DFT results

We ran r²SCAN+rVV10 on Sr2GaH7 (P42/m) and found that its formation energy per atom is -0.38 eV/atom.
We ran r²SCAN+rVV10 on NH$_{4}$InBr$_{2}$ (F-43m, No. 216) and found that its formation energy per atom is -0.61 eV/atom.
When InSCl (P2$_{1}$/m, No. 11) is calculated with vdW-DF3-opt2, the formation energy per atom is -0.89 eV/atom.
We ran r²SCAN on Mo$_{2}$InCsO$_{8}$ (P-3m1, No. 164) and found that its formation energy per atom is -2.15 eV/atom.
We ran r²SCAN+rVV10 on CdK$_{2}$Rb$_{2}$P$_{2}$ (R-3m, No. 166) and found that its formation energy per atom is -0.45 eV/atom.
When rhombohedral NbKO$_{3}$ (R3m, No. 160) is calculated with r²SCAN+rVV10, the formation energy per atom is -2.83 eV/atom. Measurements on NbKO3 (orthorhombic perovskite, Amm2) find a formation enthalpy of -2.769 eV/atom (powder, 298 K, oxide melt solution calorimetry with thermochemical cycle).
We ran r²SCAN+D4 on LiI$_{3}$ (P4$_{2}$/m, No. 84) and found that its formation energy per atom is -0.65 eV/atom.
When LuOs2Si2 (I4/mmm) is calculated with r²SCAN, the formation energy per atom is -0.74 eV/atom.
When Al$_{2}$PtLi (Fm-3m, No. 225) is calculated with GGA-PBEsol, the formation energy per atom is -0.83 eV/atom.
We ran r²SCAN on mackinawite (FeS) (P4/nmm, No. 129) and found that its formation energy per atom is -0.55 eV/atom. When FeS (troilite, P-62c) is measured, the formation enthalpy is -102 kJ/mol (298 K).
We ran r²SCAN on MoTl$_{2}$O$_{4}$ (C2, No. 5) and found that its formation energy per atom is -1.68 eV/atom.
When In$_{2}$BaTe$_{4}$ (C222, No. 21) is calculated with r²SCAN+rVV10, the formation energy per atom is -0.86 eV/atom.
When L12 LaPd3 (Pm-3m) is calculated with r²SCAN+rVV10, the formation energy per atom is -0.82 eV/atom.
We ran r²SCAN on ScBiO$_{3}$ (R3m, No. 160) and found that its formation energy per atom is -2.52 eV/atom.
We ran r²SCAN+rVV10 on NbBeCsO$_{4}$ (F-43m, No. 216) and found that its formation energy per atom is -2.79 eV/atom.
When B$_{2}$OS$_{2}$ (C2/c, No. 15) is calculated with r²SCAN+rVV10, the formation energy per atom is -1.07 eV/atom.
When arsenopyrite-type CoSb$_{2}$ is calculated with r²SCAN, the formation energy per atom is -0.09 eV/atom. In the lab, it shows a formation enthalpy of -54 kJ/mol (298 K).
When CsBrCl4 (I4/mcm) is calculated with r²SCAN+rVV10, the formation energy per atom is -0.86 eV/atom.
We ran GGA-PBEsol on RhLiH$_{3}$ (Pm-3m, No. 221) and found that its formation energy per atom is -0.37 eV/atom.
We ran r²SCAN on Cd$_{2}$PtPd (P4/mmm, No. 123) and found that its formation energy per atom is -0.43 eV/atom.
When TbBi (Fm-3m) is calculated with r²SCAN+rVV10, the formation energy per atom is -1.15 eV/atom.
When BiLi$_{5}$O$_{5}$ (P-1, No. 2) is calculated with r²SCAN, the formation energy per atom is -1.78 eV/atom.
When GaBaSbO (Cmcm, No. 63) is calculated with r²SCAN, the formation energy per atom is -1.49 eV/atom.
When Mn$_{2}$VB$_{4}$ (Immm, No. 71) is calculated with r²SCAN, the formation energy per atom is -0.63 eV/atom.
When ZrOSe (P4/nmm, No. 129) is calculated with r²SCAN+rVV10, the formation energy per atom is -2.67 eV/atom.
When ZnRh$_{3}$ (I4/mmm, No. 139) is calculated with r²SCAN, the formation energy per atom is -0.20 eV/atom.
We ran r²SCAN+U on CrNa$_{3}$F$_{6}$ (Fm-3m, No. 225) and found that its formation energy per atom is -2.99 eV/atom.
We ran r²SCAN on Cs2P3 (Fmmm) and found that its formation energy per atom is -0.61 eV/atom.
When CsAlC$_{2}$O$_{6}$ (R-3, No. 148) is calculated with HSE06, the formation energy per atom is -1.99 eV/atom.
We ran HSE06 on WTiNa$_{2}$O$_{6}$ (P31c, No. 159) and found that its formation energy per atom is -2.44 eV/atom.
We ran r²SCAN+U on TaCoPb$_{2}$O$_{6}$ (Fm-3m, No. 225) and found that its formation energy per atom is -1.92 eV/atom.
When Ru$_{2}$NbSc (Fm-3m, No. 225) is calculated with r²SCAN, the formation energy per atom is -0.59 eV/atom.